Crystal & Symmetry & Functional & Remark & Result & observed \\
\hline
SrAcGaO4 & I4mm & SevenNet-0+D3(BJ) (machine-learned potential) & - & elastic stiffness coefficient c44 62.73 GPa; Poisson's ratio (Hill) 0.307; polycrystalline longitudinal elastic wave velocity vl 5.447 km/s; vt (polycrystal) 2.873 km/s; ΘD (elastic) 399.2 K & - \\
trigonal MgLaZn2Ge2 & P-3m1, no. 164 & SevenNet-l3i5 (machine-learned potential) & - & elastic stiffness coefficient c44 22.46 GPa; Poisson's ratio (Hill) 0.360; polycrystalline longitudinal elastic wave velocity vl 3.748 km/s; vt (polycrystal) 1.752 km/s; ΘD (elastic) 216.0 K & - \\
tetragonal PtSO4 & I-4, no. 82 & PET-MAD-S 1.6 (machine-learned potential) & - & elastic stiffness coefficient c44 28.45 GPa; Poisson's ratio (Hill) 0.244; polycrystalline longitudinal elastic wave velocity vl 4.541 km/s; vt (polycrystal) 2.643 km/s; ΘD (elastic) 380.0 K & - \\
trigonal LuZr2N3 & P-3m1, no. 164 & PET-OMat-S (machine-learned potential) & - & elastic stiffness coefficient c44 161.9 GPa; Poisson's ratio (Hill) 0.225; polycrystalline longitudinal elastic wave velocity vl 6.784 km/s; vt (polycrystal) 4.041 km/s; ΘD (elastic) 574.1 K & - \\
TiNb2Mo & Fm-3m & DFT-LDA & - & elastic stiffness coefficient c44 24.27 GPa; Poisson's ratio (Hill) 0.410; polycrystalline longitudinal elastic wave velocity vl 5.368 km/s; vt (polycrystal) 2.101 km/s; ΘD (elastic) 280.7 K & TiNb2Mo (alloy, Im-3m): Debye temperature 322 K (calorimetric, T^3 term of low-temperature heat capacity) \\
rhombohedral MgGePAs & R3m, no. 160 & PET-OMat-S (machine-learned potential) & - & elastic stiffness coefficient c44 18.79 GPa; Poisson's ratio (Hill) 0.308; polycrystalline longitudinal elastic wave velocity vl 4.750 km/s; vt (polycrystal) 2.502 km/s; ΘD (elastic) 286.1 K & - \\
rhombohedral CsBiS2 & R-3m, no. 166 & MACE-MPA-0 (machine-learned potential) & - & elastic stiffness coefficient c44 18.77 GPa; Poisson's ratio (Hill) 0.277; polycrystalline longitudinal elastic wave velocity vl 3.330 km/s; vt (polycrystal) 1.850 km/s; ΘD (elastic) 193.8 K & - \\
RbKH2 & R3m & SevenNet-0 (machine-learned potential) & - & elastic stiffness coefficient c44 5.21 GPa; Poisson's ratio (Hill) 0.276; polycrystalline longitudinal elastic wave velocity vl 3.465 km/s; vt (polycrystal) 1.928 km/s; ΘD (elastic) 215.6 K & - \\
tetragonal AgIn3P2Se2 & P-4m2, no. 115 & MACE-MPA-0 (machine-learned potential) & - & elastic stiffness coefficient c44 21.13 GPa; Poisson's ratio (Hill) 0.346; polycrystalline longitudinal elastic wave velocity vl 3.837 km/s; vt (polycrystal) 1.861 km/s; ΘD (elastic) 205.5 K & - \\
Sc2CuSn & P4/mmm & SevenNet-0 (machine-learned potential) & doubtful: it relaxed to a cell whose proportions differ from the given one's by over 8% & elastic stiffness coefficient c44 16.66 GPa; Poisson's ratio (Hill) 0.421; polycrystalline longitudinal elastic wave velocity vl 4.267 km/s; vt (polycrystal) 1.571 km/s; ΘD (elastic) 194.9 K & - \\
V2Rh3Ir3 & P-6m2 & PET-MAD-S 1.6 (machine-learned potential) & - & elastic stiffness coefficient c44 129.2 GPa; Poisson's ratio (Hill) 0.253; polycrystalline longitudinal elastic wave velocity vl 5.595 km/s; vt (polycrystal) 3.220 km/s; ΘD (elastic) 445.5 K & - \\
tetragonal In2AsBi & I-42d, no. 122 & PET-MAD-S 1.6 (machine-learned potential) & - & elastic stiffness coefficient c44 28.83 GPa; Poisson's ratio (Hill) 0.292; polycrystalline longitudinal elastic wave velocity vl 3.358 km/s; vt (polycrystal) 1.821 km/s; ΘD (elastic) 188.7 K & - \\
tetragonal CaIrNiSi2 & I-4m2, no. 119 & PET-OMat-S (machine-learned potential) & - & elastic stiffness coefficient c44 78.75 GPa; Poisson's ratio (Hill) 0.269; polycrystalline longitudinal elastic wave velocity vl 5.355 km/s; vt (polycrystal) 3.011 km/s; ΘD (elastic) 394.8 K & - \\
cubic Ba2IrZnO6 & Fm-3m, no. 225 & DFT (PBEsol) & not the ground state & elastic stiffness coefficient c44 77.62 GPa; maximum local spin moment 1.095 μB; Poisson's ratio (Hill) 0.312; polycrystalline longitudinal elastic wave velocity vl 5.260 km/s; vt (polycrystal) 2.752 km/s; ΘD (elastic) 389.7 K & - \\
Mg2SeTe & I-42d & PET-OMAD-S (machine-learned potential) & - & elastic stiffness coefficient c44 15.55 GPa; Poisson's ratio (Hill) 0.374; polycrystalline longitudinal elastic wave velocity vl 3.801 km/s; vt (polycrystal) 1.703 km/s; ΘD (elastic) 185.0 K & - \\
tetragonal CdHg2Zn2Se5 & I-4m2, no. 119 & PET-OMAD-S (machine-learned potential) & - & elastic stiffness coefficient c44 26.07 GPa; Poisson's ratio (Hill) 0.349; polycrystalline longitudinal elastic wave velocity vl 3.455 km/s; vt (polycrystal) 1.662 km/s; ΘD (elastic) 188.0 K & - \\
tetragonal LaTi2AlC & P4/mmm, no. 123 & HSE06 hybrid DFT & - & elastic stiffness coefficient c44 31.71 GPa; Poisson's ratio (Hill) 0.284; polycrystalline longitudinal elastic wave velocity vl 6.081 km/s; vt (polycrystal) 3.338 km/s; ΘD (elastic) 417.2 K & - \\
CaRhN & P4/mmm & PET-MAD-S 1.6 (machine-learned potential) & - & elastic stiffness coefficient c44 29.70 GPa; Poisson's ratio (Hill) 0.329 & - \\
Pd2ZnAl & P4/mmm & PET-OMat-S (machine-learned potential) & - & elastic stiffness coefficient c44 72.45 GPa; Poisson's ratio (Hill) 0.404 & - \\
tetragonal TiIn4N5 & I-4m2, no. 119 & PET-MAD-S 1.6 (machine-learned potential) & - & elastic stiffness coefficient c44 81.40 GPa; Poisson's ratio (Hill) 0.322; polycrystalline longitudinal elastic wave velocity vl 5.878 km/s; vt (polycrystal) 3.013 km/s; ΘD (elastic) 408.6 K & - \\
CaTiV2O8 & I-4m2 & PET-MAD-S 1.6 (machine-learned potential) & - & elastic stiffness coefficient c44 29.02 GPa; Poisson's ratio (Hill) 0.346; polycrystalline longitudinal elastic wave velocity vl 7.426 km/s; vt (polycrystal) 3.603 km/s; ΘD (elastic) 528.9 K & - \\
trigonal Ga3AlSbAs3 & P3m1, no. 156 & DFT (PBEsol) & - & elastic stiffness coefficient c44 30.24 GPa; Poisson's ratio (Hill) 0.260; empirically estimated Vickers hardness 5.512 GPa; polycrystalline longitudinal elastic wave velocity vl 4.740 km/s; vt (polycrystal) 2.698 km/s; ΘD (elastic) 309.0 K & - \\
tetragonal Ta2Nb2GeSi & P4mm, no. 99 & PET-OMat-S (machine-learned potential) & - & elastic stiffness coefficient c44 63.04 GPa; Poisson's ratio (Hill) 0.387 & - \\
TiNbZn2 & P4/mmm & PET-MAD-S 1.6 (machine-learned potential) & - & elastic stiffness coefficient c44 110.2 GPa; Poisson's ratio (Hill) 0.302; polycrystalline longitudinal elastic wave velocity vl 5.248 km/s; vt (polycrystal) 2.796 km/s; ΘD (elastic) 373.8 K & - \\